Simulation summary

Crystal, Symmetry, Theory, Result, experiment
CsBF4, "F-43m, #216", DFT (LDA), calculated least direct gap 7.47 eV, -
Cs2P3, "Fmmm, #69", DFT-HSE06, calculated least direct gap 1.43 eV, -
LuNb2AlC2, "P63/mmc, #194", DFT-r2SCAN, width of the hyperbolic range of photon energy 0.06 eV; chroma C* 8; lightness L* 75; redness a* 2; yellowness b* 7; least plasma energy over polarisations 2.35 eV, -
PbCdCl4, "I41/a, #88", "r2SCAN, of the electrons alone, at long wavelengths", birefringence 0.003; refractive index 1.975, -
CuTiSe2, "P-3m1, #164", DFT-PBE, formation energy -0.7 eV per atom, -
As2TeS2, "P21/c, #14", DFT-r2SCAN, electronic permittivity by r2SCAN 9.25, -
HgSO4, "Pmn21, #31", DD-r2SCANH with spin-orbit coupling, calculated band gap 4.5 eV, "band gap = 4.13 eV (298 K, UV-Vis-NIR transmittance)"
hexagonal ReB2, -, "PBEsol, at 300 K with vibrations", volume at 300 K with vibrations by PBEsol 9.07 Å³ per atom, volume = 9.08 Å³/atom (diffraction)
K4Zn4BiP3, "Cm, #8", r2SCAN+rVV10, formation energy -0.5 eV per atom, -
BiSbSe2I2, P21/m, r2SCAN+rVV10, volume 33 Å³ per atom, -
C14 Laves phase Na2Ba, P63/mmc, isotropic Eliashberg theory in PBEsol, superconducting temperature by isotropic Eliashberg theory 0.0 K, -
Hg2GeSe4, "I-4, #82", r2SCAN+rVV10, static dielectric constant 17, -
BaRe2O8, P-3m1, DFT-HSE06, calculated least direct gap 5.57 eV, -
LaRu4Bi12, "Im-3, #204", "a learned potential, quasi-harmonic to first order, on a structure that the potential relaxed and DFT didn't", mean linear thermal expansion at 300 K by a learned potential 11.3 10⁻⁶/K; mean linear thermal expansion from 300 to 1000 K by a learned potential 11.5 10⁻⁶/K; mean Grüneisen parameter at 300 K by a learned potential 1.82; thermal pressure coefficient at 300 K by a learned potential 2.78 MPa/K; thermal expansion along a at 300 K by a learned potential 11.3 10⁻⁶/K; thermal expansion along b at 300 K by a learned potential 11.3 10⁻⁶/K, -
Tc2BH, "P-3m1, #164", DFT-r2SCAN, net magnetic moment 0.0 μB per atom, -
defect chalcopyrite ZnAl2Te4, -, DFT-r2SCAN, formation energy -0.6 eV per atom, -